First-principles data

orthorhombic Al2GdPt (Cmcm) | DFT-r2SCAN (remark: the magnetic order is undecided) | maximum atomic magnetic moment μ_max: 7.10 μB | magnetisation μ0M: 0.00 T | unsigned degree of spin polarisation at EF: 0.00 % | energy of the lowest non-ferromagnetic order relative to the ferromagnetic state: -2 meV per magnetic atom
trigonal NiTe2V (P-3m1) | DFT-r2SCAN | maximum atomic magnetic moment μ_max: 2.41 μB | magnetisation μ0M: 0.00 T | unsigned degree of spin polarisation at EF: 0.00 %
tetragonal Ni31Sc (I4/mmm) | DFT-r2SCAN | maximum atomic magnetic moment μ_max: 0.83 μB | magnetisation μ0M: 0.72 T | unsigned degree of spin polarisation at EF: 74 % | energy of the lowest non-ferromagnetic order relative to the ferromagnetic state: 30 meV per magnetic atom
cubic CoMn (Pm-3m) | r2SCAN+rVV10 | maximum atomic magnetic moment μ_max: 3.00 μB | magnetisation μ0M: 2.07 T | unsigned degree of spin polarisation at EF: 86 % | energy of the lowest non-ferromagnetic order relative to the ferromagnetic state: 55 meV per magnetic atom
GdCrTeO6 (P-31c) | DFT-r2SCAN | maximum atomic magnetic moment μ_max: 6.87 μB | magnetisation μ0M: 0.00 T | energy of the lowest non-ferromagnetic order relative to the ferromagnetic state: -5 meV per magnetic atom
triclinic CrO6Zr2 (P-1) | r2SCAN+U+rVV10 | maximum atomic magnetic moment μ_max: 1.82 μB | magnetisation μ0M: 0.27 T | energy of the lowest non-ferromagnetic order relative to the ferromagnetic state: 5 meV per magnetic atom
tetragonal CrF48Sn8Sr7 (I4/mmm) | r2SCAN0 (remark: the magnetic order is undecided) | maximum atomic magnetic moment μ_max: 3.27 μB | magnetisation μ0M: 0.04 T
tetragonal CuO2Sr | r2SCAN+U | maximum atomic magnetic moment μ_max: 0.54 μB | magnetisation μ0M: 0.00 T
CeCrF6 (P312) | r2SCAN+U (remark: the magnetic order is undecided) | maximum atomic magnetic moment μ_max: 2.41 μB | magnetisation μ0M: 0.39 T
triclinic Ni36O40VZn3 (P-1) | DFT-HSE06 (remark: the magnetic order is undecided) | maximum atomic magnetic moment μ_max: 2.24 μB | magnetisation μ0M: 0.08 T | energy of the lowest non-ferromagnetic order relative to the ferromagnetic state: -88 meV per magnetic atom
MnHAsO4·H2O (P21) | r2SCAN+U+rVV10 | maximum atomic magnetic moment μ_max: 4.25 μB | magnetisation μ0M: 0.00 T | energy of the lowest non-ferromagnetic order relative to the ferromagnetic state: -4 meV per magnetic atom
EuAl2Se4 (Cccm) | DFT-r2SCAN (remark: the magnetic order is undecided) | maximum atomic magnetic moment μ_max: 6.93 μB | magnetisation μ0M: 0.44 T | energy of the lowest non-ferromagnetic order relative to the ferromagnetic state: 0.0 meV per magnetic atom
monoclinic Cu16Fe8GeSe32Si7 (C2) | DFT-r2SCAN | maximum atomic magnetic moment μ_max: 3.29 μB | magnetisation μ0M: 0.00 T | energy of the lowest non-ferromagnetic order relative to the ferromagnetic state: -15 meV per magnetic atom
epsilon-iron carbide | DFT-r2SCAN | maximum atomic magnetic moment μ_max: 2.31 μB | magnetisation μ0M: 2.00 T | unsigned degree of spin polarisation at EF: 45 % | energy of the lowest non-ferromagnetic order relative to the ferromagnetic state: 27 meV per magnetic atom; vs measured: Fe3C (Pnma): saturation magnetisation = 1.5 T
tetragonal ErGeTi (P4/nmm) | DFT-r2SCAN (remark: 4f moments left out) | maximum atomic magnetic moment μ_max: 0.72 μB | magnetisation μ0M: 0.09 T | unsigned degree of spin polarisation at EF: 33 % | energy of the lowest non-ferromagnetic order relative to the ferromagnetic state: 5 meV per magnetic atom; vs measured: ordered moment = 8.6 μB (for Er, give or take 0.2, at 2 K, by neutron diffraction, on a powder), saturation moment per atom = 2.767 μB (polycrystal, in a saturating field, 2 K, magnetisation isotherm up to 7 T)
monoclinic Ca2O6PtRh (C2/m) | DFT-r2SCAN | maximum atomic magnetic moment μ_max: 0.47 μB | magnetisation μ0M: 0.00 T | energy of the lowest non-ferromagnetic order relative to the ferromagnetic state: -10 meV per magnetic atom
orthorhombic Al2Fe3Th (Cmmm) | DFT-r2SCAN | maximum atomic magnetic moment μ_max: 2.63 μB | magnetisation μ0M: 0.84 T | unsigned degree of spin polarisation at EF: 25 % | energy of the lowest non-ferromagnetic order relative to the ferromagnetic state: 47 meV per magnetic atom
triclinic Li5Ni3O10Sn2 (P1) | r2SCAN+U | maximum atomic magnetic moment μ_max: 1.67 μB | magnetisation μ0M: 0.00 T | energy of the lowest non-ferromagnetic order relative to the ferromagnetic state: -32 meV per magnetic atom
Gd5Ru2O12 (C2/m) | DFT-r2SCAN | maximum atomic magnetic moment μ_max: 6.86 μB | magnetisation μ0M: 0.00 T | energy of the lowest non-ferromagnetic order relative to the ferromagnetic state: -11 meV per magnetic atom
orthorhombic CoMgNi (Imma) | DFT-r2SCAN | maximum atomic magnetic moment μ_max: 1.86 μB | magnetisation μ0M: 0.61 T | unsigned degree of spin polarisation at EF: 39 % | energy of the lowest non-ferromagnetic order relative to the ferromagnetic state: 25 meV per magnetic atom
cubic Ga4La3Ni4 (I-43m) | DFT-r2SCAN | maximum atomic magnetic moment μ_max: 0.25 μB | magnetisation μ0M: 0.07 T | unsigned degree of spin polarisation at EF: 66 % | energy of the lowest non-ferromagnetic order relative to the ferromagnetic state: 7 meV per magnetic atom
cubic Cu4MnSn (F-43m) | DFT-r2SCAN | maximum atomic magnetic moment μ_max: 4.25 μB | magnetisation μ0M: 0.00 T | unsigned degree of spin polarisation at EF: 0.00 % | energy of the lowest non-ferromagnetic order relative to the ferromagnetic state: -54 meV per magnetic atom; vs measured: ordered moment = 4.7 μB (for Mn, at 22 K, by neutron diffraction)
trigonal BaF6Ni2 (P-31m) | r2SCAN+U (remark: the magnetic order is undecided) | maximum atomic magnetic moment μ_max: 1.75 μB | magnetisation μ0M: 0.34 T | energy of the lowest non-ferromagnetic order relative to the ferromagnetic state: 0.0 meV per magnetic atom
PuNbO4 (C2/c) | DFT-HSE06 | maximum atomic magnetic moment μ_max: 4.47 μB | magnetisation μ0M: 0.00 T | energy of the lowest non-ferromagnetic order relative to the ferromagnetic state: -8 meV per magnetic atom
Ti2VRh5 (Pbam) | DFT-r2SCAN (remark: the magnetic order is undecided) | maximum atomic magnetic moment μ_max: 0.10 μB | magnetisation μ0M: 0.01 T | unsigned degree of spin polarisation at EF: 9 % | energy of the lowest non-ferromagnetic order relative to the ferromagnetic state: 0.0 meV per magnetic atom
rhombohedral CoNiO3 (R-3) | DFT-r2SCAN | maximum atomic magnetic moment μ_max: 1.16 μB | magnetisation μ0M: 0.27 T | unsigned degree of spin polarisation at EF: 100 % | energy of the lowest non-ferromagnetic order relative to the ferromagnetic state: 55 meV per magnetic atom
monoclinic Cs8F48H8Hg7Tc (Cm) | DFT-r2SCAN (remark: the magnetic order is undecided) | maximum atomic magnetic moment μ_max: 1.05 μB | magnetisation μ0M: 0.03 T | unsigned degree of spin polarisation at EF: 82 % | energy of the lowest non-ferromagnetic order relative to the ferromagnetic state: 0.0 meV per magnetic atom
orthorhombic CeRhSb (Pnma) | r2SCAN+rVV10 | maximum atomic magnetic moment μ_max: 0.82 μB | magnetisation μ0M: 0.00 T | unsigned degree of spin polarisation at EF: 0.00 % | energy of the lowest non-ferromagnetic order relative to the ferromagnetic state: -10 meV per magnetic atom
triclinic FeO8P2SrZn (P-1) | DFT-HSE06 (remark: the magnetic order is undecided) | maximum atomic magnetic moment μ_max: 3.43 μB | magnetisation μ0M: 0.00 T | energy of the lowest non-ferromagnetic order relative to the ferromagnetic state: -1 meV per magnetic atom
rhombohedral GaMn (R-3m) | DFT-r2SCAN | maximum atomic magnetic moment μ_max: 3.48 μB | magnetisation μ0M: 0.00 T | unsigned degree of spin polarisation at EF: 0.00 % | energy of the lowest non-ferromagnetic order relative to the ferromagnetic state: -62 meV per magnetic atom; vs measured: GaMn (L1_0, P4/mmm): saturation magnetisation = 0.78 T
Na3Fe5O9 (C2/c) | DFT-HSE06 | maximum atomic magnetic moment μ_max: 4.02 μB | magnetisation μ0M: 0.00 T | energy of the lowest non-ferromagnetic order relative to the ferromagnetic state: -242 meV per magnetic atom
alpha-ferrous sulfate (Cmcm) | r2SCAN+U | maximum atomic magnetic moment μ_max: 3.46 μB | magnetisation μ0M: 0.00 T | energy of the lowest non-ferromagnetic order relative to the ferromagnetic state: -6 meV per magnetic atom; vs measured: ordered moment = 4.1 μB (orthorhombic, for Fe, 4.2 K)